Calculated properties

Calculations on BaLaFeSnO<sub>6</sub> (Pc, No. 7) (FM) with M06-2X yield a theoretical E<sub>g</sub> of 7.22 eV.
With GW (G0W0 from HSE06), we obtain for C<sub>4</sub>H<sub>12</sub>Br<sub>4</sub>FeAs (F-43m, No. 216) a theoretical E<sub>g</sub> of 5.39 eV.
With r²SCAN, we obtain for Mo3Ga4 (Immm) a theoretical E<sub>g</sub> of 0.00 eV.
Calculations on Hf3Ta2WN6 (P3m1) (+3% uniaxial strain along [11-20], other dimensions held) with r²SCAN yield a theoretical E<sub>g</sub> of 0.00 eV.
In the lab, ZnAs2 (monoclinic, P21/c) shows a band gap of 1.05 eV (exciton optical spectroscopy). With PBEsol+D3(BJ), we obtain for ZnAs<sub>2</sub> (I4<sub>1</sub>22, No. 98) a theoretical E<sub>g</sub> of 0.34 eV.
With HSEsol, we obtain for SrTiV2O8 (P-3) (on the lattice of SrGeV2O8) a theoretical E<sub>g</sub> of 4.23 eV.
With LDA, we obtain for Ir₆WMoGe₈ (R3) (16 GPa) a theoretical E<sub>g</sub> of 0.00 eV.
Calculations on Ge<sub>3</sub>Si<sub>3</sub>N<sub>8</sub> (R3, No. 146) (+3% uniaxial strain parallel to [0001]) with GW (G0W0 from r2SCAN) yield a theoretical E<sub>g</sub> of 4.74 eV.
With mBJ, we obtain for C<sub>10</sub>H<sub>5</sub>Cl<sub>2</sub>NO<sub>2</sub> (P-1, No. 2) a theoretical E<sub>g</sub> of 3.45 eV.
With HSE06@PBE, we obtain for Al<sub>6</sub>AsP<sub>5</sub> (Cm, No. 8) (+1% uniaxial strain parallel to [001]) a theoretical E<sub>g</sub> of 2.20 eV.
With HSE06, we obtain for Si<sub>4</sub>AsN<sub>3</sub>O<sub>2</sub> (Cc, No. 9) (P1-type order, 31% pairs of dissimilar atoms) a theoretical E<sub>g</sub> of 4.19 eV.
Measurements on InSe (P63/mmc) find a band gap of 1.34 eV (as the energy of the lowest free exciton, at 17 K, by optical absorption, on a single crystal). Calculations on β-InSe (P6<sub>3</sub>/mmc, No. 194) (applied [1-100]–[11-20] shear of +3.6%) with HSE06+D3 yield a theoretical E<sub>g</sub> of 1.26 eV.
As measured, unstrained Ag3AsO4 (P-43n) has a band gap of 1.6 eV (powder). With HSE06, we obtain for Ag<sub>3</sub>AsO<sub>4</sub> (P-43n, No. 218) (under biaxial strain of -2% in the (001) plane) (remark: doubtful) a theoretical E<sub>g</sub> of 1.19 eV.
With HSE06+D3, we obtain for CdI2-type SiS<sub>2</sub> (applied [0001]–[11-20] shear of +2.25%) a theoretical E<sub>g</sub> of 2.24 eV.
With rev-vdW-DF2, we obtain for Ba5Se2I6 (C2/m) a theoretical E<sub>g</sub> of 2.01 eV.
With LDA, we obtain for ZnSnSSe (P6<sub>3</sub>mc, No. 186) a theoretical E<sub>g</sub> of 0.65 eV.
With HSE06, we obtain for Hf3GeO8 (I-42m) (on the lattice of Hf3SiO8) a theoretical E<sub>g</sub> of 6.45 eV.
With LDA, we obtain for Rb<sub>2</sub>AgAuH<sub>6</sub> (I4/mmm, No. 139) a theoretical E<sub>g</sub> of 1.51 eV.
With PBEsol, we obtain for LiAl<sub>2</sub>IO<sub>6</sub> (R3, No. 146) (same cell size and shape as LiNi<sub>2</sub>IO<sub>6</sub>) a theoretical E<sub>g</sub> of 2.84 eV.
Calculations on LiYTi2O6 (R3) (on the lattice of LiScTi2O6) with HSE06 yield a theoretical E<sub>g</sub> of 4.86 eV.
Calculations on Cu5Zn4In (P4/mmm) with r2SCAN-L yield a theoretical E<sub>g</sub> of 0.00 eV.
In the lab, I2 (orthorhombic) at ambient pressure shows a band gap of 1.3 eV (approximate value). Calculations on I (I4/mmm, No. 139) (at 6 GPa) with LDA yield a theoretical E<sub>g</sub> of 0.00 eV.
Calculations on Ta<sub>2</sub>PtSiGe (I4/m, No. 87) with HSEsol yield a theoretical E<sub>g</sub> of 0.00 eV.
Calculations on CH<sub>3</sub>N<sub>3</sub>O<sub>2</sub>S (P-1, No. 2) (+2% uniaxial strain parallel to [001]) with DD-r2SCANH yield a theoretical E<sub>g</sub> of 8.27 eV.
Calculations on Y<sub>2</sub>GaAlN<sub>4</sub> (C2/m, No. 12) (-0.5% uniaxial strain parallel to [010]) with HSE06 yield a theoretical E<sub>g</sub> of 2.16 eV.
Calculations on GeAs2Te4 (R-3m) (+1% biaxial strain in the (0001) plane, other dimensions held) with HSE06 yield a theoretical E<sub>g</sub> of 0.48 eV.
Experiment gives GeSe2 (amorphous) an optical gap of 2.2 eV (optical absorption). With HLE17, we obtain for GeSe<sub>2</sub> (P3<sub>1</sub>21, No. 152) a theoretical E<sub>g</sub> of 1.43 eV.
With LDA (VWN), we obtain for NiZr<sub>4</sub>N<sub>5</sub> (I4/m, No. 87) a theoretical E<sub>g</sub> of 0.00 eV.
Calculations on hexagonal Pu<sub>2</sub>O<sub>3</sub> with TM (remark: doubtful) yield a theoretical E<sub>g</sub> of 0.00 eV.
Calculations on 4H-Ge (P6<sub>3</sub>/mmc, No. 194) with r²SCAN yield a theoretical E<sub>g</sub> of 0.24 eV.
With r2SCAN+rVV10, we obtain for C<sub>10</sub>H<sub>10</sub>F<sub>6</sub>ClN<sub>2</sub>P (C2/m, No. 12) (applied [100]–[010] shear of +3%) (remark: doubtful: the differences between the cells may be largely numerical noise or rounding) a theoretical E<sub>g</sub> of 4.55 eV.
With HSE06, we obtain for MnAl<sub>6</sub>Ge<sub>2</sub> (P-62m, No. 189) (same cell size and shape as MnAl<sub>6</sub>Sn<sub>2</sub>) a theoretical E<sub>g</sub> of 0.00 eV.